Gd2Si2O7 (gadolinium pyrosilicate) [#12] by r²SCAN => atomic volume 13.5 Å^3/atom [expt.: Gd2Si2O7 (P-1): volume = 12.29 Å³/atom (diffraction)]